Simulation summary

## CsRbO6Cl2 in R3m, rhombohedral
mBJ results
electron band mass: 2.01 m0

## InSc2GaAl2N6 in Cm, monoclinic
HSEsol results
theoretical band gap: 3.36 eV

## Ga3AlPAs3 in Amm2, orthorhombic, cadmium incorporated on the gallium sublattice (next to 3 As and 1 P), 16.7% Cd
PBE results
theoretical largest energy gap near the Fermi level: 0.234 eV
theoretical E_LUMO − E_HOMO: 0.000 eV

## ScAlBr5Cl in P1, triclinic
PBE results
hole effective mass mh* harmonically averaged over directions: 0.794 m0
ScAlCl6–ScAlBr6 mixing energy (R-3 endmembers as reference): 4.796 meV/atom

## BCT-ZnO(1 0 0) surface, 5.5 Å film
WC results
VBM depth below vacuum: 5.29 eV
observed: ZnO (P63mc): ionisation energy = 7.4 eV

## Cd2Mn3Te5 in R3m, rhombohedral
PBE results
remark: not the ground state
magnetization M: 1.50 μB/atom

## SrAuSi3 in I4mm, tetragonal, aluminum incorporated on the silicon sublattice (5-fold site), 1 in 15
PBEsol results
N(E) within ~0.4 eV of EF: 0.282 states/eV per atom

## hexagonal diamond Si in P63/mmc
PBEsol results
theoretical direct gap Eg,dir: 0.967 eV
observed: Si (diamond structure, Fd-3m): smallest direct gap = 3.35 eV (at Gamma point)

## Si3H, sheet, with Cl for the outermost H
PBEsol results
mean nearest-neighbour distance: 2.212 Å
separation of the outermost nuclei along the surface normal: 11.17 Å
minimum distance d_min from a substitution site to any atom in the rest of the slab: 2.070 Å

## MgCdZn2O4(11-20) surface in P3m1, trigonal, 5.0 Å film
LDA results
E_vac − E_CBM: 4.22 eV

## Ga3AlP2As2 in P3m1, neutral Ga vacancy (site 3 of 3), 32-atom cell
PBEsol results
remark: doubtful: the moment doesn't fit the electron count, so bands are partly filled on this k-mesh
total spin magnetic moment of the cell: 0.665 Bohr magnetons
largest local spin magnetic moment μ_spin: 0.086 Bohr magnetons

## BiSbSe3 in R3m, rhombohedral, free-standing 2D crystal, 2 layers
GLLB-SC results
theoretical band gap: 0.81 eV

## NiCO3 in R-3c, rhombohedral
r²SCAN+rVV10 results
largest local spin magnetic moment μ_spin: 1.690 Bohr magnetons
observed: ordered moment = 1.9 μB (for Ni, at 4.5 K, by neutron diffraction, on a powder)

## Cs2CdHgF6 in Fm-3m
PBE results
length of lattice vector a: 9.217 Å

## AuAg3(0001) surface in P6_3/mmc, hexagonal, 9.4 Å film
MACE-MPA-0 (machine-learned potential) results
γ_surf: 0.67 J/m²

## Pt6NiPdSi8 in Pm, monoclinic
MACE-MPA-0 (machine-learned potential) results
volume: 14.8 Å^3/atom

## Nb2CS2 in R-3m, rhombohedral, free-standing 2D crystal, 1 layer
LDA results
N(E) within ~0.2 eV of EF: 0.286 states/eV per atom

## TiW3Fe8 in P3m1
LDA results
ρ_calc: 12.66 g/cm3
mean nearest-neighbour distance: 2.392 Å
length of lattice vector a: 4.603 Å
c-axis lattice parameter: 7.478 Å
mean nearest-neighbour (NN) distance of tungsten for a coordination number of 16: 2.721 Å

## Sn2S3Se in Imm2, orthorhombic, neutral antisite sulfur on the selenium sublattice, 24-atom cell, from the pure elements
PET-MAD-S 1.6+D3(BJ) (machine-learned potential) results
defect formation enthalpy ΔHf: -0.26 eV

## GaBSb2 in P-4m2, tetragonal, neutral boron interstitial, 32-atom cell
TPSS results
total spin magnetic moment of the cell: 1 Bohr magnetons
largest local spin magnetic moment μ_spin: 0.131 Bohr magnetons

## WMo3Te5Se3 in Pm, monoclinic
LAK results
hole effective mass mh* harmonically averaged over directions: 1.409 m0

## TaPO5(1 0 0) surface in P4/nmm, tetragonal, 16.2 Å film
vdW-DF-cx results
theoretical band gap: 2.61 eV

## L12 MnNi3
revPBE results
N(E) within ~0.2 eV of EF: 0.949 states/eV per atom
Fermi-surface average of vF: 2.787 10⁵ m/s
spin polarisation of the electronic states near the Fermi level: -1.06 %
largest local spin magnetic moment μ_spin: 3.220 Bohr magnetons
observed: ordered moment = 3.18 μB (Cu3Au type, ordered, for Mn, 298 K, neutron diffraction)

## TaMo, (010) thin film, about 14 Å thick ({110} on the underlying cubic axes), with Ti for the outermost Ta
PBEsol results
N(E) within ~0.2 eV of EF: 0.992 states/eV per atom

## ZrSiC2(11-20) surface in R3m, rhombohedral, 6.6 Å film
LDA results
E_vac − E_CBM: 3.19 eV

## MgZnIn4O8 in F-43m, cubic
r²SCAN results
compression modulus: 152 GPa

## In3GaSbP3 in R3m
WC results
volume: 26.1 Å^3/atom

## Se in Pbam, (110) surface, 14.5 Å film
r²SCAN+D4 results
remark: doubtful
WF: 5.05 eV
observed: Se (phase not stated): work function = 5.9 eV (clean surface in vacuum)

## AgAu in P4/mmm, tetragonal
PBEsol results
length of lattice vector a: 2.854 Å
c-axis lattice parameter: 4.120 Å
ρ_calc: 15.08 g/cm3
mean nearest-neighbour distance: 2.854 Å
minimum interatomic distance: 2.854 Å

## ThPd2Si2, (100) thin film, about 10 Å thick, with Mn for the outermost Pd
r²SCAN results
N(E) within ~0.2 eV of EF: 0.541 states/eV per atom
spin polarisation of the electronic states near the Fermi level: 7.87 %
largest local spin magnetic moment μ_spin: 3.425 Bohr magnetons

## Al2AsP in P-4m2, tetragonal
LAK results
theoretical band gap: 1.99 eV

## CsICl2 in R-3m, rhombohedral, neutral antisite chlorine on the iodine sublattice, 32-atom cell, from the pure elements
PBEsol results
remark: doubtful: it includes the strain energy of another functional's geometry
defect formation enthalpy ΔHf: 0.46 eV